When MoWP2I2 (space group P-6m2, No. 187) (pressure: 8 GPa) is calculated with DFT-LDA, the density of states within about 0.2 eV of the Fermi level is 0.467 states/eV per atom.
We ran r2SCAN meta-GGA on AlIn7N8 (space group Pm, No. 6) (-0.5% (001) biaxial strain) and found that its lattice constant a is 6.028 Å, its lattice constant b is 3.468 Å, its lattice constant c is 11.34 Å, its density is 6.602 g/cm³, its mean distance to the nearest neighbour is 2.083 Å and its shortest distance from In to its first shell of neighbours is 2.125 Å.
When GeSi3 (space group Pmn21) (+0.75% biaxial strain in the (001) plane) is calculated with GFN1-xTB (tight binding), the calculated band gap is 0.4 eV.
When GaCuCoSb (space group Pmc21, No. 26) (+1% (001) biaxial strain) is calculated with GGA-PBEsol, the volume is 15 Å³/atom.
We ran PET-OMat-S (machine-learned potential) on NbTiHfN3 (space group P-3m1, No. 164) (+3% [0001] uniaxial strain) and found that its volume is 11 Å³/atom.
We ran r²SCAN+rVV10 on In2YN3 (space group P-3m1, No. 164) and found that its bulk modulus is 181 GPa.
In experiments on HfO2 (P21/c), the volume is 11.53 Å³/atom (diffraction). When HfO2 (space group Pca21, No. 29) is calculated with r2SCAN meta-GGA, the volume is 11 Å³/atom.
We ran r2SCAN meta-GGA on Tl2OsBr6 (space group Fm-3m) (on the lattice of K2OsBr6) and found that its density of states within about 0.2 eV of the Fermi level is 0.549 states/eV per atom, its spin polarisation near the Fermi level is -100 % and its largest spin moment on one atom is 1.220 μB.